NiZrO3 [R-3] by evGW0@r2SCAN → theoretical electronic band gap 5.05 eV
PbSn₃Se₃S [Amm2] by DFT-PBEsol → theoretical electronic band gap 0.00 eV
Si4C3Ge [I-42m] by SCAN0 → theoretical electronic band gap 1.65 eV
Al₂Ga₂P₂AsSb [Pmm2] by HISS → theoretical electronic band gap 1.49 eV
In₃NAs₂ [P3m1], under biaxial strain of +2% in the (101̄0) plane, other dimensions fixed by DFT-PBEsol → theoretical electronic band gap 0.00 eV
lithium iodide LiI₂ [P1̄] by PBEsol+D3 → theoretical electronic band gap 1.45 eV
PtPbPO₆ [P312], lattice parameters set to PtPbAsO₆ values by DFT-HSE06 → theoretical electronic band gap 0.00 eV
CsRbOsO₂F₄ [Cm], under biaxial strain of +1.5% in the (001) plane by DFT-HSE06 → theoretical electronic band gap 3.20 eV
InGa₃As₂Sb₂ [Amm2] by DFT-HSE06 → theoretical electronic band gap 0.29 eV
δ-gallium monoselenide [P6₃mc], uniaxial [112̄0] strain of +2% by evGW0@r2SCAN → theoretical electronic band gap 1.74 eV; vs measured: GaSe (P63mc): band gap = 3.5 eV (film, 1 layer, 77 K, scanning tunnelling spectroscopy)
Cu2ZnSnSe4 [I-42m], -2.4% uniaxial strain along [110] by DFT-HSE06 → theoretical electronic band gap 0.68 eV; vs measured: unstrained Cu2ZnSnSe4 (I-4): band gap = 1.0 eV (direct)
Mo3Sn [Pm-3n], on the lattice of Mo3Al by DFT-HSE06 → theoretical electronic band gap 0.00 eV
ordered WS₁.₅Se₀.₅ [Pm] by rVV10 → theoretical electronic band gap 0.93 eV
SrBrCl [F4̄3m] by DD-r2SCANH → theoretical electronic band gap 7.43 eV
GeSi₂C₂Sn [P3m1] by MVS → theoretical electronic band gap 0.00 eV
barium bismuth oxyborate [C2/m] by DFT-HSE06 → theoretical electronic band gap 4.14 eV